First-principles data

| compound | space group | system | theory | remark | result | lab value |
|---|---|---|---|---|---|---|
| strontium gallium tantalate | I4/m, No. 87 | - | MPB, on r2SCAN with the gap of HSE06 | - | minimum waveguide pitch (two guides, λ = 633 nm) 1124 nm | - |
| Ho3GaS6 | Cmc21, No. 36 | - | r2SCAN+rVV10 | 4f moments left out | net magnetic moment μ 0.00 μB per atom | - |
| ordered In0.125Al0.875N | Cm, No. 8 | - | G₀W₀@r2SCAN, with spin-orbit coupling where it matters, averaged at 300 K, over all directions | - | avg. mh* at the G0W0 level 2.07 m_e | - |
| TlPt2Se3 | P-3m1, No. 164 | - | AMSET without the carriers' screening of phonons (r2SCAN's bands fitted to HSE06's, with spin-orbit coupling) | - | AMSET-predicted Seebeck coefficient α at 900 K for 10¹⁹ cm⁻³ electron doping -328 μV/K; inverse electron lifetime due to polar phonons in the impurity-free crystal at 900 K 41.8 per ps; Fröhlich scattering fraction for electrons in the impurity-free crystal at 900 K 83 %; electron conductivity σn at 900 K (10¹⁹ electrons/cm³, AMSET) 159 S/cm | - |
| SbSiTe3 | R-3 | (0001) surface | DFT (r2SCAN) | - | IP 5.04 eV | - |
| Li3AlMo2O6(AsO4)2 | P-1, No. 2 | - | DFT (r2SCAN) | - | cell volume per atom 11.1 Å^3/atom | volume 11.31 Å³/atom (298 K, diffraction) |
| LaRhPdGe2 | P4/nmm | - | DFT (r2SCAN) | - | net magnetic moment μ 0.00 μB per atom | - |
| Ruddlesden-Popper strontium orthotitanate | - | - | r2SCAN, at 300 K with vibrations | - | phonon-corrected volume V at 300 K from the r2SCAN meta-GGA 13.78 Å^3/atom | volume 13.58 Å³/atom (diffraction) |
| KAlTe2 | I4/mcm, No. 140 | temperature: 300, grain: 20 | DFT (PBEsol) | - | largest principal value of the PBEsol BTE lattice thermal conductivity tensor at 300 K 3.63 W/m·K; average lattice thermal conductivity of the isotopically pure crystal at 300 K (BTE, PBEsol) 1.85 W/m·K; four-phonon scattering fraction for heat-carrying phonons at 300 K (BTE, PBEsol) 20.5 %; mean free path at which the normalised cumulative κph reaches 0.5 at 300 K in PBEsol BTE calculations 10.4 nm; a-axis lattice thermal conductivity at 300 K (BTE, PBEsol) 0.92 W/m·K; κL along b at 300 K (BTE, PBEsol) 0.92 W/m·K | - |
| Y2Al3 | Fdd2, No. 43 | - | DFT (r2SCAN) | - | current spin polarisation (positive for majority spin) 10 %; lowest intraband plasma frequency over all polarization directions 1.99 eV; ωp (maximum over directions) 3.06 eV; resistivity–mean free path product 21.9 10⁻¹⁶ Ω m²; ρ0λ along the optimal transport axis 17.4 10⁻¹⁶ Ω m²; product of bulk resistivity and mean free path along the least favourable axis 37.1 10⁻¹⁶ Ω m² | - |
| NaCaMnO4 | Cmcm | start: r²SCAN | G₀W₀@r2SCAN | - | fundamental gap from single-shot GW on top of r²SCAN 3.72 eV; minimum spin-conserving direct band gap (r2SCAN+G0W0) 3.85 eV; spin splitting of the conduction band edge (r2SCAN+G0W0) 0.00 eV; valence band edge spin splitting (G0W0 on r2SCAN) 0.00 eV | - |
| Na2ZnGeO4 | Pc, No. 7 | - | r2SCAN+rVV10 | - | lowest optical phonon frequency at Γ 99 cm⁻¹; maximum zone-center phonon frequency with LO-TO splitting 800 cm⁻¹ | - |
| cesium auride oxide | P63/mmc, No. 194 | - | r2SCAN+rVV10 | - | cell volume per atom 35.6 Å^3/atom | volume 37.49 Å³/atom (diffraction) |
| MgCoTi(PO4)3 | R3c, No. 161 | - | r2SCAN+U | - | shear modulus G 60 GPa; Young's modulus 156 GPa | - |
| Nb5Se4 | I4/m | - | G₀W₀@r2SCAN | - | Fermi-level band narrowing in r2SCAN-based single-shot GW 2 %; G0W0 occupied bandwidth (r2SCAN starting point) 7.73 eV; Fermi-level renormalisation factor Z from single-shot GW on r²SCAN 0.713 | - |
| ordered Sb2Se1.5S1.5 | Pmc21, No. 26 | - | r2SCAN with independent particles and HSE06's gap, at long wavelengths | - | static birefringence Δn (IPA) 0.609; long-wavelength refractive index (IPA) 3.94 | - |